Computed values

With r2SCAN meta-GGA, we obtain for La3Y3TaNbO14 (P1, no. 1) a directional harmonic mean hole mass ⟨1/mh*⟩⁻¹ of 1.992 m0 and an energy of mixing ΔE_mix (reference states: La3Y3Ta2O14 and La3Y3Nb2O14, both in space group Pm) of 0.033 meV/atom.

Calculations on a neutral As interstitial in GaAlPAs (P3m1) (36-atom cell, from the pure elements) with r2SCAN meta-GGA yield a formation energy of 3.31 eV.

With DFT (PBE), we obtain for RhCu(11-20) surface (P-6m2, no. 187) (film thickness 5.3 Å) a ⟨dNN⟩ of 2.550 Å, a z_max − z_min of the slab's atomic positions of 3.882 Å and a shortest interatomic distance d_min of 2.516 Å.

Calculations on TiNbSi4(110) surface (F222, no. 22) (film thickness 8.3 Å) with DFT (PBEsol) yield a ⟨dNN⟩ of 2.497 Å, a z_max − z_min of the slab's atomic positions of 7.487 Å and a shortest interatomic distance d_min of 2.438 Å.

With DFT-LDA, we obtain for Ti3CrFe4S8 (P-3m1, no. 164) a calculated energy band gap of 0.00 eV.

With SCAN, we obtain for a tungsten atom occupying a zirconium lattice site in HfZrVN3 (P3m1, no. 156) (1-in-4 replacement) a DOS spin polarization near EF of -20.24 %, a total spin magnetic moment of the cell of 0.701 μ_B and a largest atomic spin magnetic moment of 1.611 μ_B.

Calculations on NiCu2(001) surface (I4/mmm, no. 139) (film thickness 10.6 Å) with DFT (PBEsol) (remark: doubtful) yield an average DOS within approximately ±0.2 eV of the Fermi level of 0.706 states/eV per atom.

With PBE0@PBE, we obtain for a neutral tellurium vacancy defect (site 3 of 5) in BiSb3STe5 (Cm, no. 8) (calculated in a cell of 30 atoms) a calculated max. energy gap near EF of 0.866 eV and a calculated E_gap (HOMO-LUMO) of 0.866 eV.

Calculations on ordered Sc0.5In0.5N (P3m1, no. 156) with r²SCAN+D3(BJ)-ATM yield a C33 of 162.3 GPa, a C44 of 53.70 GPa, an isotropic Poisson ratio (VRH) of 0.345, a longitudinal acoustic velocity (polycrystalline average) of 6.336 km s⁻¹, a S-wave velocity of the polycrystalline material of 3.082 km s⁻¹ and a ΘD (elastic) of 419.7 K.

With DFT (PBEsol), we obtain for MnZrO3 (R3c) (remark: not the ground state) a magnetization M of 1.00 Bohr magnetons per atom.

Calculations on Au5Ag(110) surface (C2/m, no. 12) (film thickness 8.2 Å) with DFT (PBE) (remark: doubtful: it includes the strain energy of another functional's geometry) yield a specific surface energy of 0.99 J m⁻².

Calculations on a phosphorus atom occupying an oxygen lattice site (next to 1 Cd and 3 Zn) in ordered Cd0.5Zn0.5O (R3m, no. 160) (P doping level: 7.14%) with PBE+D3(BJ) (remark: doubtful) yield a total spin magnetic moment of the cell of 1.063 μ_B.

Calculations on a neutral Se vacancy in TaNbS3Se (P3m1) (24-atom cell) with rev-vdW-DF2 yield an average nearest-neighbor outward relaxation at the defect site of 0.152 Å and a maximum host-atom displacement of 0.406 Å.

Calculations on ordered Ga0.5Al0.5Sb0.5As0.5 (I212121, no. 24) with DFT (PBEsol) (remark: doubtful) yield a total (electronic + ionic) dielectric constant of 16.2.

With SevenNet-l3i5 (machine-learned potential), we obtain for Ir3Co7 (P3m1) a formation enthalpy of 0.04 eV atom⁻¹.

With optB88-vdW, we obtain for a free-standing 2D crystal of GeBiSbTe4 (R3m, no. 160) (1 ML) an electron affinity χ of 4.38 eV.

With PBE+D3(BJ), we obtain for a free-standing 2D crystal of W3S5Se (Cm, no. 8) (2-layer-thick film) (remark: doubtful) an ionization potential (IP) of 4.93 eV.

With HSE06 hybrid DFT, we obtain for ordered Sn0.8Ge0.2S0.6Te0.4(010) surface (R3m, no. 160) (film thickness 8.3 Å) an ionization potential (IP) of 4.81 eV.

With DFT (PBE), we obtain for Ba2SnPbHf4O12 (Pmm2, no. 25) a calculated density of 8.523 g/cm3, a ⟨dNN⟩ of 2.164 Å, a unit-cell parameter a of 5.898 Å, a b of 8.338 Å, a lattice constant c of 5.969 Å and a mean nearest-neighbor distance dNN(Sn) of 2.244 Å.

Calculations on TaNb3N4 (P-6m2) with DFT (PBEsol) yield a unit-cell parameter a of 5.864 Å and a lattice constant c of 2.860 Å.

With DFT (PBE), we obtain for the (110) surface of zinc-blende AlP (F-43m) (3.9 Å film) an electron affinity χ of 3.75 eV.

With DFT (PBE), we obtain for zinc metastannate (C2/m, no. 12) a Voigt–Reuss–Hill shear modulus of 32.90 GPa, a Young's modulus E in the Hill approximation of 85.54 GPa, an isotropic Poisson ratio (VRH) of 0.300, a longitudinal acoustic velocity (polycrystalline average) of 4.612 km s⁻¹ and a S-wave velocity of the polycrystalline material of 2.465 km s⁻¹.

Calculations on tellurium-I with HSE06 hybrid DFT yield a calculated energy band gap of 0.59 eV. Experimentally, Te (P3221) has a band gap of 0.32 eV (hexagonal, electrical conductivity).

With HSE06 hybrid DFT, we obtain for α-quartz SiO2 (P3221) a calculated direct band gap of 7.877 eV. Measurements on SiO2 (P42/mnm) find an optical gap of 8.75 eV (single crystal, 290 K, optical absorption threshold).